Computed values

compound  symmetry  system  theory  remark  result  lab value
InSc3N4  R-3m, rhombohedral  biaxially strained by +0.8% in the (0001) plane  DFT (PBE)  -  a-axis length 3.266 Å; c 31.33 Å; theoretical density 5.264 g/cm³; mean distance to the closest neighbouring atom 2.279 Å; minimum first-shell coordination distance d_min of N 2.258 Å; longest N–X distance (X = first-shell neighbor) 2.340 Å  -
CsLiZnF4  P4/mmm  -  DFT (PBE)  -  a-axis length 4.108 Å; c 7.117 Å; theoretical density 3.888 g/cm³; mean distance to the closest neighbouring atom 2.202 Å  -
TiZrCl8  P2, monoclinic  biaxially strained by +0.5% in the (001) plane  DFT-LDA  doubtful  hole conductivity effective mass (directional harmonic mean) 1.797 mₑ  -
Ga3InN4  P6_3mc, hexagonal  +2.25% shear deformation between [1-100] and [0001]  r2SCAN meta-GGA  -  energy relative to the unstrained structure 1.608 meV/atom; τ_shear 1.856 GPa  -
rock-salt SrSe  Fm-3m  at 2 GPa  GW (G0W0 from PBE)  -  computed min. direct gap 4.100 eV  SrSe (Fm-3m) at ambient pressure: smallest direct gap 4.47 eV (single crystal, optical spectra)
MnFeCo2  P2/m  -1.2% biaxial strain in the (010) plane  MEAM (force field)  -  average volume per atom 11.2 Å^3/atom  -
ScLuSi2O7  C2/c, monoclinic  -  DFT (PBEsol)  -  conduction-band effective mass 2.64 mₑ  -
ScBiAl2O6  R3  +1.6% uniaxial strain along [1-100]  DFT (PBE)  -  a-axis length 5.328 Å; c 13.33 Å; theoretical density 6.208 g/cm³; mean distance to the closest neighbouring atom 1.972 Å; minimum first-shell coordination distance d_min of O 1.881 Å; longest O–X distance (X = first-shell neighbor) 2.360 Å  -
pyrite-type ZnSe2  Pa-3  -  DFT (PBEsol)  -  theoretical density 6.091 g/cm³; mean distance to the closest neighbouring atom 2.461 Å; a-axis length 6.245 Å; average nearest-neighbor distance at the 6-coordinate Zn site 2.622 Å  a = 6.293 Å
K2RuCl3Br3  R3m  +1% biaxial strain in the (0001) plane  revPBE  -  computed band gap E_g 0.00 eV  -
CrP  P6_3/mmc, hexagonal  in the CrAs lattice  DFT (PBEsol)  -  density of states within about 0.2 eV of the Fermi energy 0.636 states/eV per atom; spin polarisation in the vicinity of the Fermi level 26.25 %; maximum atom-resolved spin moment 2.356 μ_B  -
MnO2  P4_2nm, tetragonal  biaxially strained by +3% in the (001) plane  r2SCAN meta-GGA  doubtful  computed band gap E_g 0.89 eV  unstrained MnO2 (pyrolusite, P42/mnm): band gap 0.25 eV
FeCoNi2  Pmm2  -  EAM (force field)  -  bulk modulus B_0 160 GPa  -
Ge3Si5  Cm  +3% uniaxial strain along [100]  PBE0  -  computed band gap E_g 1.52 eV  -
GeSi2O6  C2, monoclinic  +1.5% shear deformation between [100] and [010]  HSE06@PBE  -  computed min. direct gap 6.670 eV  -
HfZr5N6  Cm  -  PET-MAD-S 1.6 (machine-learned potential)  -  modulus of rigidity (Hill average) 168.2 GPa; E_Hill 408.8 GPa  -